With r²SCAN+rVV10, we obtain for orthorhombic Sr2CdSbP [Cmc21] a volume of 30.0 Å³ per atom.
Calculations on chalcopyrite BeSnAs2 [I-42d] with r²SCANh yield a volume of 22.1 Å³ per atom.
Calculations on tetragonal Sc4Al2O [I4/mmm] with r²SCAN yield a volume of 19.4 Å³ per atom.
Calculations on orthorhombic CsY3O5 [Pnma] with HSE06 yield a volume of 17.6 Å³ per atom.
Calculations on monoclinic Cu6Zn3Sn3Se4S8 [Cm] with r²SCAN yield a volume of 20.9 Å³ per atom.
With r²SCAN+rVV10, we obtain for keithconnite (Pd20Te7) a volume of 16.9 Å³ per atom.
With r²SCAN+rVV10, we obtain for monoclinic HfTeSe4 [P2/m] a volume of 26.8 Å³ per atom.
Calculations on monoclinic Hg3ZrSe2Cl6 [P21/c] with r²SCAN+rVV10 yield a volume of 26.9 Å³ per atom. Experimentally, Hg3ZrSe2Cl6 (P21/c) has a volume of 27.17 Å³/atom (diffraction).
With r²SCAN, we obtain for rhombohedral Li2Cu2Si [R-3m] a volume of 12.2 Å³ per atom.
Calculations on tetragonal ThSiO4 (thorium silicate) [I41/amd] with r²SCAN yield a volume of 13.5 Å³ per atom. Experimentally, it has a volume of 13.43 Å³/atom (diffraction).
Calculations on CeVO4F [C2/m] with r²SCAN+U yield a volume of 15.5 Å³ per atom.
Calculations on monoclinic LiSrMgSiN3 [C2/m] with r²SCAN yield a volume of 12.3 Å³ per atom.
With r²SCAN, we obtain for tetragonal V5S4 [I4/m] a volume of 14.8 Å³ per atom. Experimentally, it has a volume of 14.47 Å³/atom (diffraction).
Calculations on hexagonal Sc3Zr2Sb3 [P63/mcm] with r²SCAN+rVV10 yield a volume of 22.6 Å³ per atom.
With r²SCAN, we obtain for orthorhombic NdIrGeSi [Cmcm] a volume of 19.4 Å³ per atom.
Calculations on orthorhombic Y2TeS2 [Immm] with HSE06 yield a volume of 30.2 Å³ per atom.
Calculations on orthorhombic Rb2SiAs2 [Ibam] with r²SCAN+rVV10 yield a volume of 31.7 Å³ per atom.
With r²SCAN+rVV10, we obtain for orthorhombic Si2S3 [Pnma] a volume of 19.6 Å³ per atom.
Calculations on orthorhombic RbSrTaS4 [Pnma] with r²SCAN+rVV10 yield a volume of 27.5 Å³ per atom.
With r²SCAN+rVV10, we obtain for monoclinic Ba2W3O10 [C2/m] a volume of 13.4 Å³ per atom.
Calculations on monoclinic Li3TaO4 (lithium orthotantalate) [P2/c] with r²SCANh yield a volume of 9.2 Å³ per atom. Measurements on Li3TaO4 (C2/c) find a volume of 9.43 Å³/atom (293 K, diffraction).
With r²SCAN+rVV10, we obtain for orthorhombic Ba2SrThTe7 [Imm2] a volume of 37.4 Å³ per atom.
Calculations on tetragonal Hf2SbO2 [I4/mmm] with r²SCAN yield a volume of 15.4 Å³ per atom.
Calculations on orthorhombic PrRuSi [Pnma] with r²SCAN yield a volume of 19.1 Å³ per atom. In the lab, PrRuSi (P4/nmm) shows a volume of 20.15 Å³/atom (diffraction).
Calculations on TlBiTe2 [R-3m] with r²SCAN yield a volume of 35.7 Å³ per atom.
Calculations on Ba2Cu2O3 [C2/m] with HSE06 yield a volume of 21.3 Å³ per atom.
With r²SCAN, we obtain for tetragonal Hf4NbC4 [I4/m] a volume of 13.6 Å³ per atom.
Calculations on monoclinic CsAg3Se2 [C2/m] with r²SCAN+rVV10 yield a volume of 25.6 Å³ per atom. In the lab, CsAg3Se2 (C2/m) shows a volume of 26.02 Å³/atom (diffraction).
With r²SCAN+rVV10, we obtain for monoclinic Sb4As2Se3 [C2/m] a volume of 27.7 Å³ per atom.
With r²SCAN, we obtain for Sc5Rh [C2/m] a volume of 22.2 Å³ per atom.
Calculations on orthorhombic Mg3HgO4 [Pmn21] with r²SCAN yield a volume of 13.1 Å³ per atom.
With r²SCAN+U, we obtain for monoclinic Li4Fe3Ti3Sn2O16 [Cm] a volume of 10.6 Å³ per atom.